BeGeP2 (I-42d), (100) surface | DFT (r2SCAN) | surface formation energy 1.18 J/m²
monoclinic SnSi2O6 (C2/c, monoclinic) | DFT (r2SCAN) (remark: without LO-TO splitting) | maximum zone-center phonon frequency (no LO-TO splitting) 1119 cm⁻¹
orthorhombic Ca2BN2F (Pnma, orthorhombic) | DFT (r2SCAN) | V/N 13.8 Å³/atom; vs experimental value: volume 13.91 Å³/atom (diffraction)
orthorhombic CsCuScS3 (Cmcm, orthorhombic) | r²SCAN+rVV10 | V/N 23.8 Å³/atom
YRu2SiC (Cmcm), (111) surface | DFT (r2SCAN) | surface formation energy 2.08 J/m²
monoclinic BaCuInF7 (P2_1/c, monoclinic) | r²SCAN+U | ΔEf -2.97 eV per atom
tetragonal Be2SnGeP4 (I-4, tetragonal), (112) facet | DFT (r2SCAN) (remark: may be polar) | surface formation energy 1.12 J/m²
CuPt-ordered Ga0.5Al0.5As | r²SCANh | total magnetic moment per atom 0.00 Bohr magnetons per atom
Sr3Ge2As4 (P21/c) | r²SCAN+rVV10 | crystal density 4.81 g cm⁻³ | energy above the convex hull of competing phases -55 meV per atom | crystal binding energy relative to isolated atoms 3.88 eV per atom
beta-NiB4O7 | r²SCAN+U | rigidity modulus 148 GPa | E-modulus 368 GPa
monoclinic CuZnGaTe3 (Cm, monoclinic) | DFT (r2SCAN) | ΔEf -0.41 eV per atom
orthorhombic CuHgSI (Pna2_1, orthorhombic) | DFT (r2SCAN) | rigidity modulus 13 GPa | E-modulus 34 GPa
NiSbAs (P213) | r²SCAN+rVV10 | bulk modulus B 115 GPa
monoclinic Sr5Ta2O10 (P2_1, monoclinic), (20-1) facet | DFT (r2SCAN) | surface formation energy 0.96 J/m²
dolomite-type BaSn(BO3)2 | DFT (r2SCAN) | ΔEf -2.61 eV per atom
rhombohedral PbGe(BO3)2 (R-3, rhombohedral), (10-14) facet | DFT (r2SCAN) | surface formation energy 0.59 J/m²
orthorhombic ZnIn2GeN4 (Pmn2_1, orthorhombic) | DFT (r2SCAN) | ΔEf -0.20 eV per atom
rhombohedral BaGa2As2O7 (R32, rhombohedral) | DFT (r2SCAN) | V/N 17.3 Å³/atom
MgNi4O8 (R-3m), gap: own, wavelength: 589, thickness: 500 | r²SCAN+U with independent particles and r²SCAN+U's gap | absorption coefficient at 589 nm 8.98 per μm | maximum theoretical power conversion efficiency (PCE) of a solar absorber layer 500 nm thick 14.1 % | high-frequency dielectric constant ε∞ in the independent-particle approximation 8.27
orthorhombic YPoSe (Cmcm, orthorhombic) | r²SCAN+rVV10 | crystal density 6.49 g cm⁻³ | energy above the convex hull of competing phases 82 meV per atom | crystal binding energy relative to isolated atoms 4.68 eV per atom | electronic density of states at the Fermi level N(EF) 0.18 per eV per atom
Sn5Se7 (C2/m) | DFT (r2SCAN) | bulk modulus B 28 GPa
orthorhombic ZrGe7O16 (Immm, orthorhombic) | hybrid DFT (HSE06) (remark: without LO-TO splitting) | maximum zone-center phonon frequency (no LO-TO splitting) 912 cm⁻¹
tetragonal Ni3CuBe2 (P4/mmm, tetragonal), (110) facet, spin polarization neglected | r²SCAN+rVV10 | surface formation energy 2.75 J/m²
CdZnSi2P4 (I-4) | a model fitted to full electron-phonon transport (PBEsol, on bands fitted to HSE06's, with spin-orbit coupling) | maximum n-type power factor (direction-averaged, from a model fitted to full matrix elements) 17 μW/(cm K²)